Calculated properties

## HgZn₂SeTe₂ in Imm2, No. 44, +0.5% uniaxial strain parallel to [010]
r2SCAN meta-GGA results
remark: without LO-TO splitting
ω_max(Γ): 193 1/cm

## PbBe₃TeSSe₂ in Cm, No. 8
GGA-PBEsol results
static dielectric constant: 13.8

## YSc2InN4 in P4/mmm, +2% biaxial strain in the (001) plane, other dimensions held
MACE-MPA-0 (machine-learned potential) results
remark: without LO-TO splitting
ω_max(Γ): 478 1/cm

## zirconium(IV) bromide in P2/c, No. 13
r2SCAN+D3(BJ) results
volume: 32.6 Å^3/atom

## In4BiSb3 in P-43m, +2.4% uniaxial strain along [001], other dimensions held
vdW-DF2 results
E(ε) − E(0): 2.593 meV atom⁻¹
uniaxial stress σ (positive in tension): 0.881 GPa

## Cd2HgSSe2 in P1
GGA-PBEsol results
volume: 27.2 Å^3/atom

## RbZnSb in P-6m2, No. 187
GGA-PBEsol results
calculated min. direct gap: 0.557 eV

## GaAl₂As₂Sb in Imm2, No. 44
BEEF-vdW results
me*: 0.07 m₀

## orthorhombic CuGeO3 in Pmma, +0.5% biaxial strain in the (001) plane
MGGAC results
remark: not the ground state
maximum site-projected spin moment: 0.736 Bohr magnetons

## Ag2LaPtGa in I4mm
r2SCAN meta-GGA results
intrinsic resistivity at 300 K: 22.9 micro-ohm cm

## Ta4AlW5 in P4/mmm
TPSS results
calculated bandgap energy: 0.00 eV

## CsCaP in P4/nmm, +1% biaxial strain in the (001) plane, other dimensions held
PET-OMat-S (machine-learned potential) results
E(ε) − E(0): 1.186 meV atom⁻¹
average in-plane stress (tensile positive): 0.514 GPa

## PdZn3 in Cmcm
r2SCAN+SOC results
volume: 14.0 Å^3/atom

## Mo₄Cu₃Pt in Fmm2, No. 42
DFT-LDA results
remark: doubtful: it includes the strain energy of another functional's geometry
enthalpy of formation: 0.09 eV/atom

## ScZn₂ in P-3m1, No. 164
GGA-PBEsol results
volume: 16.4 Å^3/atom

## D019 WIr₃
r2SCAN meta-GGA results
remark: doubtful
density of states N(E) averaged over approximately EF ± 0.2 eV: 0.590 states/eV per atom

## Ba₃BrCl₅ in Amm2, No. 38
r2SCAN meta-GGA results
remark: doubtful
harmonic mean of the directional hole effective masses: 2.747 m₀

## Y₃LiNiCuAl₃ in P-6, No. 174
MS2 results
calculated bandgap energy: 0.00 eV

## Be₅STe₄ in R3m, No. 160, +2% biaxial strain parallel to (10-10), zero out-of-plane strain
GGA-PBEsol results
lowest zone-center optical phonon frequency (negative if imaginary): 47.32 1/cm

## Mo2NiRh in Pmm2
r2SCAN meta-GGA results
intrinsic resistivity at 300 K: 16.5 micro-ohm cm

## T′-phase lanthanum copper oxide, +1% isotropic strain within the (110) plane
HSE06 hybrid DFT results
volume: 14.5 Å^3/atom
observed: unstrained La2CuO4 (Cmce): volume 13.58 Å³/atom (diffraction)

## SrGa2H6 in R3m, on the lattice of RaGa2H6
PET-MAD-S 1.6+D3(BJ) (machine-learned potential) results
lowest zone-center optical phonon frequency (negative if imaginary): -568.6 1/cm

## MgMoCl6 in R-3
r2SCAN meta-GGA results
volume: 22.9 Å^3/atom

## K₂Na₂TiTe₄ in C222, No. 21, -2% isotropic strain within the (100) plane
MACE-MPA-0+D3(BJ) (machine-learned potential) results
remark: without LO-TO splitting
ω_max(Γ): 300 1/cm